First-principles data

PW91 gives GaSn$_2$ in Fm$\bar{3}$m, cubic (remark: doubtful) a DOS near E$_F$ (about ±0.2 eV) of 0.588 states/eV per atom and an average v$_F$ of 9.636 10⁵ m/s. MACE-MPA-0 (machine-learned potential) predicts that Ba2TiSnO6 in Pmm2 (-2.4% biaxial strain in the (100) plane) has a strain energy E$_s$ of 13.29 meV per atom and an avg. in-plane stress (+ = tension) of -6.787 GPa. GLLB-SC predicts that C$_2$InNb in P6$_3$mc, hexagonal (ε$_{biax}$ = -3% in the (0001) plane) (remark: doubtful) has an electron band mass of 0.40 m_0. EAM (force field) predicts that hcp Mg in P6$_3$/mmc, hexagonal (ε$_{biax}$ = -1.6% in the (11$\bar{2}$0) plane) has a volume per atom of 22.3 Å3/atom. In the lab, unstrained Mg (P63/mmc) shows a volume of 23.79 Å³/atom (diffraction).